First-principles data

## Na2TiF6 (P-31c)
DFT (r2SCAN) results
theoretical VBM–CBM gap: 5.50 eV

## MgWN2 (P63/mmc)
r2SCAN+rVV10 results
theoretical VBM–CBM gap: 1.20 eV

## triclinic CsTl₄F₅ (No. 2)
r2SCAN+rVV10 results
theoretical VBM–CBM gap: 3.48 eV

## tetragonal calcium lanthanum sulfide (No. 122)
DFT (PBE) results
theoretical VBM–CBM gap: 2.15 eV
experimental value: CaLa2S4 (Th3P4 type, I-43d): band gap 2.7 eV (powder)

## tetragonal Na₂CdO₂ (No. 137)
hybrid DFT (HSE06) results
theoretical VBM–CBM gap: 2.04 eV

## tetragonal Pb₂InBr₃Cl₂ (No. 108)
hybrid DFT (HSE06) results
theoretical VBM–CBM gap: 3.36 eV

## orthorhombic barium cerate (No. 74)
hybrid DFT (HSE06) results
theoretical VBM–CBM gap: 4.12 eV
experimental value: BaCeO3 (Pnma): band gap 4.1 eV (optical absorption)

## CsNa2BP2 (R-3m)
hybrid DFT (HSE06) results
theoretical VBM–CBM gap: 2.13 eV

## tetragonal Ba₇O₂(O₂)₅ (No. 107)
GW (G₀W₀@HSE06) results
theoretical VBM–CBM gap: 3.31 eV

## tetragonal KCaBi (No. 129)
hybrid DFT (HSE06) results
theoretical VBM–CBM gap: 1.49 eV

## CaB2C2 (I4/mcm)
DFT (r2SCAN) results
theoretical VBM–CBM gap: 0.67 eV

## rhombohedral CaHgO₂ (No. 166)
DD-r2SCANH with spin-orbit coupling results
theoretical VBM–CBM gap: 4.75 eV